DFT results

When a freestanding sheet of SnO (uniaxial strain of +4.8% parallel to the shortest primitive vector, no Poisson relaxation) is calculated with PBE (remark: doubtful), the effective mass of electrons is 0.45 m_e.
We ran LDA (VWN) on stumpflite (PtSb) and found that its calculated energy band gap is 0.0 eV. Experimentally, it has a band gap of 0 eV (B8_1, a metal, no gap).
When Th₂FeN₃ in Immm, no. 71 is calculated with r2SCAN, the mass density is 11.06 g/cc, the average nearest-neighbor distance is 2.136 Å, the length of lattice vector a is 3.581 Å, the unit-cell edge length b is 3.692 Å, the lattice constant c is 12.76 Å and the mean bond length between the Fe site and its 4 nearest neighbours is 1.984 Å.
We ran HSE06 on Ga₂AlPAs₂ in P3m1, no. 156 and found that its calculated direct band gap is 1.869 eV.
When HfZrSe4 in C2/m (+1.5% biaxial strain in the (100) plane) is calculated with PET-OMat-S+D3(BJ) (machine-learned potential), the lowest zone-center optical phonon frequency (negative if imaginary) is 60.45 1/cm.
We ran r2SCAN on TiFeCoCu in P4mm (remark: doubtful) and found that its density of states within about 0.2 eV of the Fermi energy is 0.675 states/eV per atom, its avg. Fermi velocity v_F is 2.459 10⁵ m/s, its electron spin polarization in an energy window around E_F is -40.38 % and its largest atomic spin magnetic moment is 2.438 μ_B.
We ran PBEsol on ordered Mg₀.₂₅Cd₀.₂₅Zn₀.₅S in Amm2, no. 38 ((010) biaxial strain, ε = +3.6%) and found that its harmonic average of the effective mass of holes over crystal directions is 0.398 m_e, its strain-induced change in total energy is 19.59 meV per atom and its average in-plane normal stress (+ tensile, − compressive) is 4.153 GPa.
We ran PBE+D3(BJ) on VS₂ in Imma, no. 74 and found that its density of states within about 0.2 eV of the Fermi energy is 0.345 states/eV per atom, its electron spin polarization in an energy window around E_F is 82.68 % and its largest atomic spin magnetic moment is 0.935 μ_B.
We ran WC on Tl₃AsS₃ in R3m, no. 160 (+6.75% shear deformation between [0001] and [11-20]) and found that its effective mass of electrons is 0.30 m_e.
When ordered Si₀.₅Sn₀.₅ in Fm-3m, no. 225 is calculated with PBEsol, the mass density is 5.609 g/cc, the average nearest-neighbor distance is 2.791 Å, the length of lattice vector a is 5.581 Å and the minimum nearest-neighbour distance for Sn is 2.791 Å.
We ran PBE0@PBE on AgAuF₄ in I4/mcm, no. 140 and found that its calculated direct band gap is 3.874 eV.
We ran AM05 on BeZnO₂ in P3m1, no. 156 and found that its atomic volume is 9 Å³ per atom.
We ran rigid-ion Morse (force field) on BaAl₂ZrO₆ in R32, no. 155 (under an applied pressure of 4 GPa) and found that its lowest zone-center optical phonon frequency (negative if imaginary) is -234.1 1/cm.
We ran PBEsol on Al₃P₂As in P3m1, no. 156 ((0001) biaxial strain, ε = -0.8%) and found that its lowest zone-center optical phonon frequency (negative if imaginary) is 73.41 1/cm and its mean clamped-ion dielectric constant is 8.679.
We ran r2SCAN on Ba₂LaSbO₆ in R-3, no. 148 ((0001) biaxial strain, ε = +2%) and found that its atomic volume is 17 Å³ per atom.
We ran SevenNet-0 (machine-learned potential) on Sc3In2N5 in I4/mmm (+0.75% uniaxial strain along [001]) and found that its strain-induced change in total energy is 0.504 meV per atom and its uniaxial stress (+ tensile, − compressive) is 1.756 GPa.
We ran r2SCAN on TlSe-type TlInTe₂ and found that its length of lattice vector a is 8.658 Å, its lattice constant c is 7.281 Å, its mass density is 6.990 g/cc and its average nearest-neighbor distance is 3.035 Å. In the lab, TlInTe2 (I4/mcm) shows a = 8.48, c = 7.189 Å (tetragonal TlSe-type (B37), powder, X-ray diffraction).
When fluorite-type Al2Cu in Fm-3m (+3% biaxial strain in the (001) plane, other dimensions held) is calculated with PBE (remark: without LO-TO splitting), the highest-frequency Γ mode without LO–TO splitting is 265 1/cm.
We ran PBE on ordered Ge₁.₅Si₁.₅N₄ in R3, no. 146 (uniaxially strained by -0.75% along [0001]) and found that its harmonic average of the effective mass of holes over crystal directions is 1.436 m_e, its strain-induced change in total energy is 0.830 meV per atom and its uniaxial stress (+ tensile, − compressive) is -3.150 GPa.
When Mg₃CdZn₂O₆ in Cm, no. 8 (ε_biax = +2% in the (001) plane, all other strains zero) is calculated with LAK (remark: doubtful), the harmonic average of the effective mass of holes over crystal directions is 1.106 m_e.
We ran PET-OMat-S (machine-learned potential) on TiOF in R-3m (+1% biaxial strain in the (0001) plane, other dimensions held) and found that its strain-induced change in total energy is 2.447 meV per atom and its average in-plane normal stress (+ tensile, − compressive) is 3.733 GPa.
When omega-phase Ti (under an applied pressure of 6 GPa) is calculated with PBE, the length of lattice vector a is 4.495 Å, the lattice constant c is 2.785 Å, the mass density is 4.894 g/cc, the average nearest-neighbor distance is 2.658 Å, the minimum first-shell coordination distance d_min of Ti is 2.595 Å and the longest Ti bond length in the first coordination shell is 2.945 Å. In experiments on Ti (α, hexagonal, P63/mmc) at ambient pressure, the density is 4.5 g/cm³. In experiments on Ti (ω, hexagonal, P6/mmm) at ambient pressure, a = 4.625, c = 2.813 Å (298 K).
We ran PET-MAD-S 1.6 (machine-learned potential) on Hf₄TiC₂N₃ in R3m, no. 160 (uniaxial [0001] strain of +1.5%, laterally clamped) and found that its strain-induced change in total energy is 3.219 meV per atom and its uniaxial stress (+ tensile, − compressive) is 5.931 GPa.
When TaReB in Fmmm, no. 69 is calculated with PBE, the atomic volume is 13 Å³ per atom.